Compound	Space group	Case	Method	Remark	Result	lab value
Fe2CoPt	Amm2	-	MACE-MPA-0 (machine-learned potential)	without LO-TO splitting	highest optical phonon frequency at Γ 240 1/cm	-
VCrMgO5	No. 15	-	PBE+U	-	maximum site-projected spin moment 2.000 Bohr magnetons	-
InB2Sb2As	No. 156	at p = 6 GPa	r2SCAN meta-GGA	doubtful: the gap is so narrow that the bands may be crossed or inverted	theoretical VBM–CBM gap 0.06 eV	-
SiGe	No. 186	(0001) biaxial strain, ε = -4.5%	Tersoff (force field)	-	frequency of the lowest Γ-point optical mode (negative values denote imaginary frequencies) 79.92 1/cm	-
WTaSe4	-	ultrathin sheet	DFT (PBEsol)	-	WF 5.35 eV	-
Pb2HgSn2Te5	P4mm	+2% biaxial strain in the (001) plane, other dimensions held	DFT-LDA	doubtful: the k-mesh, or the interpolation on it, may be too coarse	density of electronic states g(E) within roughly 0.2 eV on either side of the Fermi level 0.362 states/eV per atom	-
AlInCu2O4	No. 12	-	r2SCAN meta-GGA	-	E_f -1.78 eV/atom	-
AlMo3	No. 71	strained +4.5% in shear between [010] and [001]	WC	-	density of electronic states g(E) within roughly 0.2 eV on either side of the Fermi level 0.753 states/eV per atom; average band velocity magnitude at EF 3.767 10⁵ m/s; energy relative to the unstrained structure 6.989 meV atom⁻¹; stress in shear 3.242 GPa	-
Co	Fm-3m	spins ferromagnetic	DFT (PBE)	-	average volume per atom 10.9 Å³ per atom	Co (Fm-3m): volume 11.13 Å³/atom (diffraction)
wurtzite gallium nitride	No. 186	-	GW (G0W0@PBE)	-	theoretical VBM–CBM gap 2.91 eV	band gap 3.39 eV (bulk)
TiNb2N3	P-3m1	-	DFT (PBEsol)	-	density of electronic states g(E) within roughly 0.2 eV on either side of the Fermi level 0.426 states/eV per atom	-
PbO	Pmn21	+1.5% biaxial strain in the (010) plane	rev-vdW-DF2	-	energy relative to the unstrained structure 1.491 meV atom⁻¹; half-trace of the in-plane stress tensor (compression negative) 1.033 GPa	-
Sn2GeSi5	No. 156	-	SevenNet-l3i5 (machine-learned potential)	-	frequency of the lowest Γ-point optical mode (negative values denote imaginary frequencies) 29.49 1/cm	-
H4MnO2Br2	No. 12	+3% strain applied along the [010] axis	r2SCAN meta-GGA	not the ground state	first-shell O bond distance (max.) 0.976 Å; average transverse strain -0.823 %	-
CdPbTe2	P3m1	-	mBJ	-	electron band mass 0.40 m_0	-
GeSe	Fm-3m	on the lattice of SnSe	r2SCAN meta-GGA	-	Voigt-Reuss-Hill Poisson ratio ν_VRH 0.070; aggregate compressional wave velocity VP 3.668 km s⁻¹; transverse wave speed cT in a polycrystalline solid 2.494 km s⁻¹; θD^el 269.2 K	-
hexagonal lanthana	-	(0001) biaxial strain, ε = -1.5%	r2SCAN meta-GGA	-	static k value 24.3	unstrained La2O3 (P-3m1): static permittivity 30 (approximate)
ReMoS4	No. 6	(001) biaxial strain, ε = +2%	PBE+D3(BJ)	-	first-shell Mo bond distance (max.) 2.454 Å; ε⊥ (normal to the (001) plane) -1.591 %	-
GeSi13	No. 146	-	SCAN	-	average volume per atom 20.2 Å³ per atom	-
Cs3CrGe2O7	C2/c	-	PBE+U	-	E_f -2.10 eV/atom	-
SnHf3S8	No. 115	-	SevenNet-l3i5 (machine-learned potential)	-	average volume per atom 21.0 Å³ per atom	-
MnTiSr2O6	No. 123	at p = 4 GPa	PBE+U	not the ground state	theoretical VBM–CBM gap 0.00 eV	-
NbTaTiC3	No. 164	at p = 4 GPa	DFT (PBEsol)	-	density of electronic states g(E) within roughly 0.4 eV on either side of the Fermi level 0.311 states/eV per atom	-
zinc silicon nitride	No. 160	-2.4% (0001) biaxial strain, out-of-plane dimension fixed	PET-MAD-S 1.6 (machine-learned potential)	without LO-TO splitting	highest optical phonon frequency at Γ 1056 1/cm	-